{"compound": "trigonal Mg2PBr", "space_group": "P3m1", "method": "GW (G0W0@PBE)", "computed smallest direct gap [eV]": 2.860}
{"compound": "monoclinic Ge2OF2", "space_group": "C2/m", "system": "-1% biaxial strain in the (001) plane", "method": "vdW-DF-cx", "energy relative to the unstrained cell [meV/atom]": 0.313, "mean in-plane stress, positive in tension [GPa]": -0.335}
{"compound": "monoclinic W3MoS4Se4", "space_group": "Cm", "system": "-0.8% biaxial strain in the (100) plane", "method": "PBE0@PBE", "computed band gap [eV]": 2.0}
{"compound": "Ca2SnZrO6", "space_group": "Fm-3m", "method": "DFT-PBEsol", "lowest optical phonon at the zone centre (negative if imaginary) [cm⁻¹]": -232.1}
{"compound": "tetragonal Mn-Fe-Pt-Ni compound MnFePt3Ni3", "space_group": "P4mm", "method": "DFT-PBE", "density of states within about 0.2 eV of the Fermi level [states/eV per atom]": 0.716, "spin polarisation near the Fermi level [%]": -36.14, "largest spin moment on one atom [μB]": 3.430}
{"compound": "graphite (carbon)", "space_group": "P63/mmc", "system": "+0.5% biaxial strain in the (0001) plane", "experimental value": "unstrained C (graphite, P63/mmc): band gap = 0.0 eV (0 K)", "method": "optB88-vdW", "computed band gap [eV]": 0.0}
{"compound": "orthorhombic Hg2Zn3SeTe4", "space_group": "Imm2", "system": "+1.5% biaxial strain in the (001) plane", "method": "DFT (LDA)", "lattice constant a [Å]": 4.369, "lattice constant b [Å]": 4.387, "lattice constant c [Å]": 29.91, "density [g/cm³]": 6.873, "mean distance to the nearest neighbour [Å]": 2.624, "shortest distance from Zn to its first shell of neighbours [Å]": 2.488}
{"compound": "trigonal Mg4S2SeTe", "space_group": "P3m1", "system": "-3% biaxial strain in the (0001) plane", "method": "HSE06@PBE", "computed band gap [eV]": 1.8}
{"compound": "cubic PbSrHfZrO6", "space_group": "F-43m", "system": "on the lattice of BaSrHfZrO6", "method": "DFT-PBEsol", "computed band gap [eV]": 3.0}
{"compound": "orthorhombic Ge2N2O", "space_group": "Cmc21", "system": "+2% biaxial strain in the (100) plane", "experimental value": "Ge2N2O (Cmc21): a = 9.312, b = 5.755, c = 5.105 Å (diffraction, on the paper's own axes)", "method": "DFT-PBE", "lattice constant a [Å]": 9.349, "lattice constant b [Å]": 5.956, "lattice constant c [Å]": 5.282, "density [g/cm³]": 4.274, "mean distance to the nearest neighbour [Å]": 1.810, "shortest distance from Ge to its first shell of neighbours [Å]": 1.781}
{"compound": "HfZrO4", "space_group": "P21", "system": "+1.5% biaxial strain in the (010) plane", "method": "DFT-PBEsol", "energy relative to the unstrained cell [meV/atom]": 6.555, "mean in-plane stress, positive in tension [GPa]": 6.492}
{"compound": "theta-alumina", "experimental value": "band gap = 7.4 eV (θ)", "method": "PBE0@PBE", "computed band gap [eV]": 7.0}
{"compound": "rhombohedral ordered In0.75Al0.25As", "space_group": "R3m", "system": "-0.75% biaxial strain in the (0001) plane", "method": "DFT-PBEsol", "volume [Å³/atom]": 27}
{"compound": "MoW2S3Se3", "system": "free-standing 2D crystal", "method": "DFT-PBE", "computed smallest direct gap [eV]": 1.700}
{"compound": "monoclinic calcium manganese gallium fluoride (Ca2MnGaF9)", "space_group": "P21", "method": "PBE+U", "largest spin moment on one atom [μB]": 4.670}
{"compound": "HgAl2Se4", "space_group": "Fd-3m", "method": "DFT-PBE", "Poisson's ratio (Hill average)": 0.325, "longitudinal speed of sound in a polycrystal [km/s]": 4.081, "transverse speed of sound in a polycrystal [km/s]": 2.077, "elastic Debye temperature [K]": 241.1}
{"compound": "rhombohedral cadmium indium aluminum oxide (CdInAlO4)", "space_group": "R3m", "method": "DFT-PBEsol", "bulk modulus [GPa]": 163}
{"compound": "orthorhombic barium zirconium lead selenide (BaZrPb2Se7)", "space_group": "Imma", "system": "at 1.5 GPa", "method": "DFT-PBE", "computed band gap [eV]": 0.0}
{"compound": "V3Al2N", "space_group": "P4132", "system": "+3% biaxial strain in the (001) plane, other dimensions held", "method": "revPBE", "density of states within about 0.4 eV of the Fermi level [states/eV per atom]": 0.662}
{"compound": "rhombohedral Co-Au-Sn compound Co3Au3Sn2", "space_group": "R3m", "system": "at 4 GPa", "method": "optB88-vdW", "density of states within about 0.2 eV of the Fermi level [states/eV per atom]": 0.918, "spin polarisation near the Fermi level [%]": -49.61, "largest spin moment on one atom [μB]": 1.447}
{"compound": "monoclinic strontium lanthanum zirconium oxide (SrLa2ZrO6)", "space_group": "P21/c", "system": "on the lattice of BaLa2ZrO6", "method": "HSE06@PBE", "computed smallest direct gap [eV]": 4.353}
{"compound": "tetragonal barium scandium tantalum oxide (Ba2ScTaO6)", "space_group": "P4/mmm", "system": "+1% uniaxial strain along [100]", "method": "SevenNet-l3i5 (machine-learned potential)", "volume [Å³/atom]": 15}
{"compound": "hexagonal calcium lead phosphide (CaPbP)", "space_group": "P-6m2", "method": "DFT-PBEsol", "computed band gap [eV]": 0.0}
{"compound": "monoclinic H4FeNiO4", "space_group": "P2/m", "method": "r2SCAN+rVV10", "remark": "doubtful: it includes the strain energy of another functional's geometry", "formation energy [eV/atom]": -1.1}
{"compound": "monoclinic rubidium chromium oxide (Rb6Cr2O7)", "space_group": "P21/c", "method": "DFT (r2SCAN)", "net magnetic moment [μB/atom]": 0.0}
{"compound": "Sb2STe2", "system": "sheet", "method": "PBE0@PBE", "computed smallest direct gap [eV]": 2.054}
{"compound": "monoclinic Hf-Co-Cu compound Hf4CoCu", "space_group": "C2/m", "system": "+1.5% uniaxial strain along [010]", "method": "MACE-MPA-0 (machine-learned potential)", "energy relative to the unstrained cell [meV/atom]": 1.911, "uniaxial stress, positive in tension [GPa]": 2.233}
{"compound": "Ti2NbN3", "space_group": "C2/m", "system": "C2/m order with 50% unlike pairs", "method": "SevenNet-0 (machine-learned potential)", "volume [Å³/atom]": 10}
{"compound": "tungsten rhenium molybdenum oxide (W2ReMoO8)", "system": "free-standing 2D crystal, +0.75% biaxial strain in its plane", "method": "DFT-PBEsol", "density of states within about 0.2 eV of the Fermi level [states/eV per atom]": 0.288, "energy relative to the unstrained cell [meV/atom]": 1.968, "mean in-plane stress, positive in tension [N/m]": 2.160}
{"compound": "tetragonal magnesium manganese telluride (MgMnTe2)", "space_group": "P-4m2", "method": "MACE-MPA-0 (machine-learned potential)", "remark": "not the ground state", "volume [Å³/atom]": 34}
{"compound": "cubic Y-Hf-Fe compound YHfFe4", "space_group": "F-43m", "method": "PET-OMat-S (machine-learned potential)", "formation energy [eV/atom]": -0.1}
{"compound": "α-germanium telluride", "system": "+0.5% uniaxial strain along [11-20]", "method": "SCAN", "energy relative to the unstrained cell [meV/atom]": 0.111, "uniaxial stress, positive in tension [GPa]": 0.389}